Computed values

1. Be$_{2}$Si$_{2}$P$_{3}$Bi (space group C2): PBEsol mean atomic volume 18.7 A^3/atom
2. La$_{2}$Ru$_{2}$CPb$_{2}$ (space group C2/m), at 0.5 gigapascals: PET-OMat-S (machine-learned potential) mean atomic volume 23.1 A^3/atom
3. NiCo$_{3}$ (space group R-3m), ε$_{biax}$ = +3% in the (0001) plane: MACE-MPA-0 (machine-learned potential) mean atomic volume 11.4 A^3/atom
4. delta-GaSe (space group P6$_{3}$mc), uniaxial [1-100] strain of +1.2%: HSE06+D3 mean atomic volume 25.3 A^3/atom; vs experiment: unstrained GaSe (P63mc): volume 24.41 Å³/atom (diffraction)
5. Hf3Pb2 (space group P4/mbm): MS-B86bl mean atomic volume 22.9 A^3/atom
6. Mo$_{2}$Nb$_{4}$Si$_{3}$Ge (space group Cm): r2SCAN mean atomic volume 15.5 A^3/atom
7. TaSi2C3 (space group P3m1), at 6 GPa: MACE-MPA-0 (machine-learned potential) mean atomic volume 11.4 A^3/atom
8. CrNb$_{4}$B$_{6}$ (space group Cmmm): PET-OMat-S (machine-learned potential) mean atomic volume 10.5 A^3/atom
9. Ni$_{2}$PdCo$_{3}$ (space group Amm2): EAM (force field) mean atomic volume 11.8 A^3/atom
10. Cs2TaOBr5 (space group I4mm), at 4.5 GPa: r2SCAN mean atomic volume 28.4 A^3/atom
11. AlCoRuW (space group Pmmm): HSE06 mean atomic volume 13.6 A^3/atom
12. Li$_{2}$SiSe$_{3}$ (space group Cc): PET-OMat-S+D3(BJ) (machine-learned potential) mean atomic volume 21.9 A^3/atom
13. ZnPt$_{6}$Co$_{4}$Fe (space group Pmm2): SevenNet-l3i5 (machine-learned potential) mean atomic volume 13.6 A^3/atom
14. SnSi6C2Ge5 (space group R3m), at 6 GPa: PBEsol mean atomic volume 17.7 A^3/atom
15. Cu$_{4}$Y$_{2}$As$_{5}$ (space group I4/mmm), uniaxial [110] strain of -0.8%: PET-MAD-S 1.6 (machine-learned potential) mean atomic volume 17.6 A^3/atom
16. Zn3GeS2Se2 (space group Cmmm): PBEsol mean atomic volume 17.8 A^3/atom
17. Zr2TiNi4Si4 (space group Imm2): MACE-MPA-0 (machine-learned potential) mean atomic volume 13.9 A^3/atom
18. FeZnPb2O6 (space group R3), -1.5% uniaxial strain along [0001]: r2SCAN mean atomic volume 12.5 A^3/atom
19. VAgO$_{3}$ (space group R-3): r2SCAN mean atomic volume 11.9 A^3/atom; vs experiment: VAgO3 (C2/c): volume 14.08 Å³/atom (diffraction)
20. post-aragonite CaCO$_{3}$, at 8 gigapascals: r2SCAN mean atomic volume 9.7 A^3/atom; vs experiment: CaCO3 (R-3c) at ambient pressure: volume 12.26 Å³/atom (diffraction)
21. SnInCu$_{6}$ (space group P-6m2): optPBE-vdW mean atomic volume 14.8 A^3/atom
22. Hf3Se2Te4 (space group P-3m1): HSE06+D3(BJ) mean atomic volume 26.6 A^3/atom
23. Co$_{4}$Mn$_{3}$Si (space group I4/mmm): PBEsol mean atomic volume 10.9 A^3/atom
24. Ni$_{3}$CoSiGe (space group P-6m2): PET-OMat-S (machine-learned potential) mean atomic volume 11.3 A^3/atom
25. VAgI$_{4}$ (space group C2): MACE-MPA-0 (machine-learned potential) mean atomic volume 44.6 A^3/atom
26. Cu$_{4}$Pd (space group P4$_{2}$/m): MEAM (force field) mean atomic volume 12.0 A^3/atom; vs experiment: volume 12.44 Å³/atom (diffraction)
27. FePd3 (space group P4/mmm): OFR2 mean atomic volume 14.1 A^3/atom
28. FeTi$_{3}$S$_{6}$ (space group R-3): PBEsol mean atomic volume 15.5 A^3/atom
29. Pb (space group Pm-3n): PBEsol mean atomic volume 30.6 A^3/atom; vs experiment: Pb (Fm-3m): volume 30.33 Å³/atom (diffraction)
30. TiHf$_{2}$Se$_{3}$Te$_{3}$ (space group P3m1): r2SCAN+rVV10 mean atomic volume 27.0 A^3/atom
31. InAuCoSb (space group Pmn2$_{1}$): PET-OMat-S (machine-learned potential) mean atomic volume 20.2 A^3/atom
32. ordered Sr$_{0.5}$Ca$_{0.5}$P$_{2}$ (space group C2): PBEsol mean atomic volume 21.2 A^3/atom